{"compound": "PtNiCu intermetallic", "space_group": "P3m1", "method": "EAM (force field)", "cell volume per atom [A^3/atom]": 12.2}
{"compound": "ZrTi2VSi2Ge2", "space_group": "Pmmm", "system": "2 + 2 superlattice", "method": "RPBE", "cell volume per atom [A^3/atom]": 16.2}
{"compound": "copper silver indium sulfide (CuAgIn2S4)", "space_group": "P-4m2", "system": "(2+2) SL", "method": "GGA-PBEsol", "cell volume per atom [A^3/atom]": 22.2}
{"compound": "alpha-Fe", "measured": "volume 11.78 Å³/atom (diffraction)", "method": "GGA-PBE", "cell volume per atom [A^3/atom]": 11.3}